First-principles data

| compound | space group | system | functional | theoretical energy band gap [eV] | expt. |
|---|---|---|---|---|---|
| ZnTe | P6422 | - | HSEsol | 1.2 | ZnTe (cubic, F-43m): band gap 2.26 eV (300 K) |
| SnPb2S3 | Immm | - | r2SCAN | 0.2 | - |
| SnO | Pmn21 | sheared by +2.25% between the [100] and [010] axes | HSE06 | 2.1 | unstrained SnO (P4/nmm): band gap 0.7 eV (indirect, approximate) |
| YLu2Cd3 | P-3m1 | - | PBEsol | 0.0 | - |
| HgMg3Te4 | R3m | - | PBEsol | 0.7 | - |
| Ta5Fe | P4/mmm | -2.4% biaxial strain in the (100) plane | HSE06 | 0.0 | - |
| PtPd2TeS4Se | P1 | - | r2SCAN+rVV10 | 0.0 | - |
| YRu2GeSi | I4mm | +2% biaxial strain in the (001) plane | optB86b-vdW | 0.0 | - |
| SnSi3 | Pmmn | (010)-plane biaxial strain: -0.75% | PBEsol | 0.2 | - |
| Lu3NbO7 | Cmcm | on the lattice of La3NbO7 | B3LYP | 4.4 | unstrained Lu3NbO7 (alloy, Fm-3m): band gap 3.8 eV (absorption edge in optical transmission) |
| LaRb3Cl6 | C2/m | - | WC | 4.8 | - |
| HfSnO4 | Cmmm | - | r2SCAN+rVV10 | 3.0 | - |
| AlGaN2 | P4/nmm | external pressure of 8 GPa | DD-RSH-CAM | 4.3 | - |
| Cu2IrTi | P4/nmm | - | HSE06 | 0.0 | - |
| PtRh2Ir | I-4m2 | - | HSEsol | 0.0 | - |
| PdZrSrBaO6 | F-43m | - | HSE06 | 3.0 | - |